[PBE] NaTiMnH6 (space group F-43m): net moment = 0.0 μB per atom
[r²SCAN+U] Mn2O(AsO4) (space group C2/c) (remark: the magnetic order is undecided): net moment = 0.0 μB per atom
[HSE06] O6Rh2SbTl (space group #148): computed least direct gap = 3.61 eV
[PBE] α-B3GdO6: density = 4.67 g/cm³, energy above competing phases = -4 meV/atom, cohesive energy = 6.84 eV/atom
[r²SCAN+rVV10] Hg3O2 (space group #14): density = 11.48 g/cm³, cohesive energy = 1.92 eV/atom
[r²SCAN+U fit to orders] NiMnAc2O6 (space group Fm-3m), transition: Curie: Curie-Weiss temperature by the fit to orders = 461 K, magnon bandwidth by the fit to orders = 264 meV, spin-wave stiffness by the fit to orders = 184 meV Å²
[HSE06] phenacite (Be2O4Si): computed least direct gap = 7.95 eV [experiment: band gap 8.5 eV (single crystal, 300 K, estimate from VUV reflection and luminescence excitation spectra)]
[evGW0] Li2Pt3S4 (space group P21/c): computed band gap = 1.8 eV